Computed values

We ran vdW-DF-cx on BeSiAs2 (R3m) and found that its atomic volume is 19 Å^3/atom.

We ran PET-MAD-S 1.6 (machine-learned potential) on Pt$_2$Cu$_3$ (R-3m) and found that its atomic volume is 13 Å^3/atom.

We ran DFT-PBE on NiPt$_2$Pd$_3$Si$_3$ (Amm2) and found that its atomic volume is 14 Å^3/atom.

We ran MACE-MPA-0 (machine-learned potential) on Sn$_7$PbS$_2$Se$_2$Te$_4$ (P1) and found that its atomic volume is 30 Å^3/atom.

We ran PET-MAD-S 1.6 (machine-learned potential) on NiO$_2$ (I4/m) and found that its atomic volume is 10 Å^3/atom.

When NbV$_3$O$_8$ (C222) is calculated with DFT (LDA), the atomic volume is 11 Å^3/atom.

We ran DFT-PBE on HfSnO$_4$ (P2$_1$/c) and found that its atomic volume is 13 Å^3/atom.

When rubidium iron chloride (RbFeCl3) (#194) is calculated with DFT (r2SCAN), the atomic volume is 26 Å^3/atom.

When Y$_3$ScIn$_4$Al$_4$N$_{12}$ (P3m1) is calculated with SevenNet-0+D3(BJ) (machine-learned potential), the atomic volume is 12 Å^3/atom.

We ran PET-OMat-S (machine-learned potential) on huebnerite manganese tungstate and found that its atomic volume is 12 Å^3/atom. Measurements on MnWO4 (P2/c) find a volume of 11.58 Å³/atom (diffraction).

We ran DFT-PBE on Co$_3$NiCu$_2$ (C2/m) and found that its atomic volume is 11 Å^3/atom.

We ran MACE-MPA-0 (machine-learned potential) on HfZr2TiO8 (Cmm2) and found that its atomic volume is 13 Å^3/atom.

We ran DFT (LDA) on BaSrRuO$_4$ (I4mm) and found that its atomic volume is 14 Å^3/atom.

We ran DFT-PBEsol on GaP and found that its atomic volume is 20 Å^3/atom. Measurements on it find a volume of 20.24 Å³/atom (diffraction).

When ZrVTe$_3$S$_5$ (P1) is calculated with DFT-PBEsol, the atomic volume is 22 Å^3/atom.

We ran PET-OMat-S (machine-learned potential) on MnVP$_2$ (Pmn2$_1$) and found that its atomic volume is 13 Å^3/atom.